Calculated properties

- WMo₃S₆Te₂ (Imm2): optB86b-vdW calculated smallest direct gap 0.678 eV
- D022 Mn₃Ga: DFT-r2SCAN (remark: doubtful: it includes the strain energy of another functional's geometry) energy of formation -0.15 eV per atom
- Co₃Pd (P-3m1), uniaxial [0001] strain of +1.5%: PET-OMat-S (machine-learned potential) energy relative to the unstrained cell 2.157 meV/atom, uniaxial stress, positive in tension 3.736 GPa
- Sb₂B₃N₅ (R3m): DFT-PBEsol volume 9.4 Å³ per atom
- In₂AlSb₃ (I-4m2): DFT-PBE volume 34.7 Å³ per atom
- Cs₂V₂O₅F₂ (C2/c): PBE+U lattice constant a 14.64 Å, lattice constant b 8.391 Å, lattice constant c 8.182 Å, β of the conventional cell 91.00 °
- LaOF (F-43m): DFT-PBEsol energy of formation -3.88 eV per atom [expt.: LaOF (R-3m): formation enthalpy -1211 kJ/mol (powder, 298 K, oxide melt drop solution calorimetry)]
- Cd2VAsO7 (C2/m), +3.6% shear strain between [100] and [010]: PET-OMat-S (machine-learned potential) energy relative to the unstrained cell 2.038 meV/atom, shear stress 1.246 GPa
- W₂SO₉ (P4/mmm): PET-MAD-S 1.6 (machine-learned potential) lowest optical phonon at the zone centre (negative if imaginary) -707.0 cm⁻¹
- AgPtAu₂ (P-6m2): EAM (force field) elastic constant C44 24.80 GPa, Poisson's ratio (Hill average) 0.396, longitudinal speed of sound in a polycrystal 3.327 km/s, transverse speed of sound in a polycrystal 1.379 km/s, elastic Debye temperature 182.5 K
- Cd₅S₃Se₂ (I-4m2): PET-OMat-S (machine-learned potential) shear modulus (Hill average) 16.85 GPa, Young's modulus (Hill average) 45.41 GPa, elastic constant C11 77.37 GPa, elastic constant C12 28.44 GPa, elastic constant C13 43.12 GPa, elastic constant C33 62.22 GPa
- Pt2Si (P-62m): DFT-PBEsol density of states within about 0.2 eV of the Fermi level 0.205 states/eV per atom
- BaLa₂FeO₅ (P4/mbm): DFT-r2SCAN calculated gap between filled and empty bands at the mesh's k-points, which can be wider than the band gap (0 if under 0.1 eV) 1.44 eV
- niobium arsenide (I4₁md): PET-OMAD-S (machine-learned potential) volume 17.2 Å³ per atom [expt.: volume 17.39 Å³/atom (diffraction)]
- WZ indium phosphide: DFT-HSE06 calculated band gap 1.53 eV [expt.: InP (P63mc): band gap 1.42 eV (nanostructure, 300 K, photoluminescence)]
- anatase hafnium oxide: DFT-PBEsol bulk modulus 191 GPa [expt.: HfO2 (PbCl2 type, Pnma): bulk modulus 340 GPa]
- β-gallium nitride, uniaxial [001] strain of +1.6%: DFT-PBE lowest optical phonon at the zone centre (negative if imaginary) 507.2 cm⁻¹
- Al₂SeS, freestanding sheet, in the Ga₂SeS lattice: DFT-HSE06 electron affinity 3.72 eV
- AlBAs2 (Cm): DFT-PBE volume 18.6 Å³ per atom
- NbTa₃O₈ (C2/m): DFT-PBEsol density 9.050 g/cm³, mean distance to the nearest neighbour 2.010 Å, lattice constant a 9.883 Å, lattice constant b 5.739 Å, lattice constant c 4.942 Å, β of the conventional cell 90.02 °
- CrGa₄ (C2/m), +2% isotropic strain within the (001) plane: DFT (LDA) net moment 0.00 μB per atom
- HfTa2N3 (P-3m1): PET-MAD-S 1.6 (machine-learned potential) elastic constant C44 166.9 GPa, Poisson's ratio (Hill average) 0.326, longitudinal speed of sound in a polycrystal 5.135 km/s, transverse speed of sound in a polycrystal 2.607 km/s, elastic Debye temperature 391.3 K
- CaMnC₂O₆ (R-3), in the CaMgC₂O₆ lattice: DFT-r2SCAN (remark: doubtful) hole mass (harmonic mean over directions) 3.432 m_e
- Ce₂SbO₂ (I4/mmm): revPBE density of states within about 0.2 eV of the Fermi level 1.739 states/eV per atom, spin polarisation near the Fermi level 95.18 %, largest spin moment on one atom 0.519 μB
- barium antimonate (P-31m), -2.4% isotropic strain within the (11-20) plane: PET-MAD-S 1.6 (machine-learned potential) energy relative to the unstrained cell 8.210 meV/atom, mean in-plane stress, positive in tension -3.564 GPa
- Cu₂InGaS₄ (I-4): DFT-PBEsol energy of formation -0.56 eV per atom
- Al₄N₂PAs (Pm): revTPSS calculated band gap 0.00 eV
- Ta2O5 (Pmmn), -0.5% biaxial strain in the (100) plane: CHGNet 0.3.0+D3(BJ) (machine-learned potential) volume 13.9 Å³ per atom [expt.: unstrained Ta2O5 (Pmmm): volume 12.73 Å³/atom (diffraction)]
- BaSrZr2O6 (Imm2), at 20 GPa: DFT (LDA) (remark: doubtful) hole mass (harmonic mean over directions) 5.865 m_e
- Pb₂SSe (R-3m), +3% isotropic strain within the (11-20) plane: DFT-PBE volume 29.6 Å³ per atom
- Pb2GeSi5 (Cm): PET-MAD-S 1.6 (machine-learned potential) bulk modulus 66 GPa
- RbAu₅ (P6/mmm): revPBE (remark: doubtful: it includes the strain energy of another functional's geometry) energy of formation -0.18 eV per atom